Simulation summary

LDA predicts that Ba2YCu3O7 in Pmmm has an average volume per atom of 12.5 Å^3/atom. Measurements on it find a volume of 13.24 Å³/atom (diffraction).
OFR2 predicts that As1 Ga1 has a cell parameter a of 5.647 Å. Experimentally, it has a = 5.65 Å (zincblende, 298 K).
HSE06 gives cotunnite-type SnCl2 an enthalpy of formation of -1.03 eV per atom. Experiment gives SnCl2 (Pnma) a formation enthalpy of -331 kJ/mol (orthorhombic).
r²SCAN0 predicts that triclinic CuWO4 in P-1 has a computed energy gap of 4.90 eV. As measured, it has a band gap of 2.3 eV (triclinic, wolframite-related, 300 K, optical absorption).
r2SCAN predicts that Cd1 P4 in P21/c, monoclinic has a crystal cohesive energy of 3.07 eV per atom.
MS2 gives ScOs2 in P63/mmc a m_spin(Os) of 0.00 Bohr magnetons.
CAM-B3LYP gives inverse spinel MgFe2O4 in Imma, orthorhombic (lattice parameters and atomic positions from r2SCAN+U) a computed energy gap of 5.80 eV.
RPBE predicts that Fe2 O9 Se3 in P63/m, hexagonal has a cell parameter a of 8.383 Å and a lattice parameter c of 7.629 Å. Measurements on Fe2 O9 Se3 (P63/m) find a = 7.872, c = 7.326 Å (single crystal, single-crystal X-ray diffraction).
PBE gives Cl2 Hg1 in Pnma, orthorhombic (remark: it relaxed far from the starting structure) an enthalpy of formation of -0.66 eV per atom. Experimentally, it has a formation enthalpy of -53.6 kcal/mol, or -0.775 eV/atom (298 K).
vdW-DF3-opt2 gives cubic Rb2S an average volume per atom of 37.9 Å^3/atom. Experimentally, it has a volume of 37.31 Å³/atom (diffraction).
RPBE predicts that galena (PbS) in Fm-3m has a maximum Gamma-point phonon wavenumber with the LO-TO correction of 205 cm-1 and a zone-center LO phonon frequency of 205 cm-1. When it is measured, the zone-centre LO phonon is 212 cm⁻¹ (NaCl type, 300 K).
optB86b-vdW predicts that Rb3Nb2AsSe11 in Cc has an average volume per atom of 28.9 Å^3/atom. As measured, Rb3Nb2AsSe11 (Cc) has a volume of 29.12 Å³/atom (diffraction).
vdW-DF3-opt2 predicts that scheelite-type BaMoO4 has an average volume per atom of 16.6 Å^3/atom. As measured, it has a volume of 16.67 Å³/atom (298 K, diffraction).
BEEF-vdW predicts that L21 Pd2ZrIn has a cell parameter a of 6.664 Å. As measured, it has a = 6.553 Å (polycrystal, powder X-ray diffraction).
revTPSS predicts that ThCr2Si2-type BaPd2As2 has an average volume per atom of 20.7 Å^3/atom.
vdW-DF3-opt2 gives Ga3 Sc5 in P63/mcm, hexagonal a cell parameter a of 8.037 Å and a lattice parameter c of 5.883 Å. In the lab, Ga3 Sc5 (P63/mcm) shows a = 8.067, c = 6.036 Å (Si3Mn5 type).